DFT results

Q: What does PET-OMAD-S (machine-learned potential) give for AlB2P2As [Imm2, #44] (uniaxial strain ∥ [010]: -2%)?
A: The volume is 14.6 Å^3/atom.

Task: estimate the LDA result for MoN [P63/mmc] (-1% biaxial strain in the (0001) plane).
Answer: volume 9.5 Å^3/atom
Experiment gives unstrained MoN (P63mc) a volume of 10.01 Å³/atom (diffraction).

Task: estimate the GGA-PBEsol result for Pb4AuRh [I422, #97] (uniaxial strain ∥ [110]: -0.8%).
Answer: volume 23.3 Å^3/atom

Q: What does PET-MAD-S 1.6 (machine-learned potential) give for NbNaOH3 [P-1, #2] (3 GPa)?
A: The volume is 10.6 Å^3/atom.

Task: estimate the SevenNet-0 (machine-learned potential) result for TiHfSrBaO6 [F-43m, #216] (5 GPa).
Answer: volume 13.2 Å^3/atom

Q: What does MACE-MPA-0 (machine-learned potential) give for Co3Ni2Si10 [C2/m]?
A: The volume is 13.1 Å^3/atom.

Q: What does MEAM (force field) give for NiCoFe [P3m1, #156] (uniaxial strain ∥ [0001]: -1.5%)?
A: The volume is 11.2 Å^3/atom.

Task: estimate the GGA-PBEsol result for ordered GaP0.5As0.5 [Cm, #8] (ε_biax = -3% in the (100) plane).
Answer: volume 20.4 Å^3/atom

Task: estimate the revPBE+D3(BJ) result for GaB3P4 [P-43m, #215].
Answer: volume 13.1 Å^3/atom

Task: estimate the r²SCAN result for GeSi2N4 [I-42d].
Answer: volume 10.1 Å^3/atom

Q: What does PBE+D3(BJ) give for PtNbS4 [C2/m, #12] (1 GPa)?
A: The volume is 18.4 Å^3/atom.

Q: What does SevenNet-0 (machine-learned potential) give for InAg3O2 [R-3m]?
A: The volume is 18.5 Å^3/atom.

Task: estimate the GGA-PBEsol result for PbTi2SnO6 [P4/mmm] (at 3 GPa).
Answer: volume 11.8 Å^3/atom

Task: estimate the r²SCAN result for Zn2CdMgS4 [P3m1, #156] (P3m1 chemical order, 30% hetero-pairs).
Answer: volume 21.7 Å^3/atom

Q: What does PET-OMat-S+D3(BJ) (machine-learned potential) give for CaSrAsI [Pmm2, #25] (ε_biax = -0.5% in the (001) plane)?
A: The volume is 43.4 Å^3/atom.

Task: estimate the GGA-PBE result for CoRu5 [P-3m1, #164].
Answer: volume 13.3 Å^3/atom

Q: What does MACE-MPA-0 (machine-learned potential) give for ordered Ta0.5Nb0.5Al3 [Cmmm, #65]?
A: The volume is 15.3 Å^3/atom.

Q: What does GGA-PBEsol give for lithium antimonate [R-3, #148]?
A: The volume is 11.4 Å^3/atom.
In the lab, LiSbO3 (Pnna) shows a volume of 10.78 Å³/atom (diffraction).

Q: What does GGA-PBE give for NaBiTi2O6 [P4mm]?
A: The volume is 13.3 Å^3/atom.

Q: What does GGA-PBEsol give for BiScYLaO6 [Pm, #6]?
A: The volume is 15.1 Å^3/atom.

Task: estimate the PET-OMat-S (machine-learned potential) result for Sr3AlN3 [P63/m].
Answer: volume 19.6 Å^3/atom

Q: What does GGA-PBEsol give for GaInNAs [P3m1, #156] (ε_biax = +2.4% in the (0001) plane)?
A: The volume is 19.2 Å^3/atom.

Task: estimate the GGA-PBEsol result for Pd3LaB [Pm-3m, #221] (8 GPa).
Answer: volume 15.6 Å^3/atom
Measurements on Pd3LaB (Pm-3m) at ambient pressure find a volume of 15.13 Å³/atom (diffraction).

Q: What does r²SCAN give for ZnSiP2 [Ama2]?
A: The volume is 19.0 Å^3/atom.